DFT results

Ni4AgCuSn2 in P4/mmm, -2% biaxial strain in the (100) plane by SevenNet-l3i5 (machine-learned potential) → V/N 13.9 A^3/atom
hexagonal-diamond Ge in P63/mmc, -0.8% biaxial strain in the (10-10) plane by DFT (LDA) → V/N 22.5 A^3/atom [measured: unstrained Ge (Fd-3m): volume = 22.63 Å³/atom (298 K, diffraction)]
TiTaNb2N4 in #123, pressurized to 3 GPa by DFT-PBE → V/N 10.5 A^3/atom
TaNbCN in #174 by DFT-PBE → V/N 11.9 A^3/atom
rutile zinc difluoride in #136 by DFT-PBE → V/N 12.2 A^3/atom [measured: volume = 11.55 Å³/atom (diffraction)]
AgInCr4Se8 in #216, -2.25% equibiaxial strain in (111) by MACE-MPA-0 (machine-learned potential) → V/N 22.2 A^3/atom
ScInN2 in P4/mmm, -0.5% uniaxial strain along [100] by DFT-PBEsol → V/N 11.9 A^3/atom
InAlN2 in #156 by DFT (LDA) → V/N 12.5 A^3/atom
rock-salt silver(I) chloride in #225, +2% equibiaxial strain in (001) by DFT (LDA) → V/N 19.6 A^3/atom [measured: unstrained AgCl (Fm-3m): volume = 21.33 Å³/atom (diffraction)]
Fe2OF3 in #63, +0.5% equibiaxial strain in (001) by DFT-PBE (remark: not the ground state) → V/N 12.1 A^3/atom
Sr2SmIn in #225 by PET-OMat-S (machine-learned potential) → V/N 37.4 A^3/atom
SrCaTiSnO6 in #99 by DFT-PBEsol → V/N 12.5 A^3/atom
SrCaTi2O6 in P4mm by DFT-PBEsol → V/N 11.7 A^3/atom
CuAu-ordered AlGaAs2 by GFN1-xTB (tight binding) → V/N 22.8 A^3/atom
InSbTe3 in #160 by vdW-DF-C09 → V/N 31.1 A^3/atom
Pt3TeSe5 in #156 by PBE+D3(BJ) → V/N 20.5 A^3/atom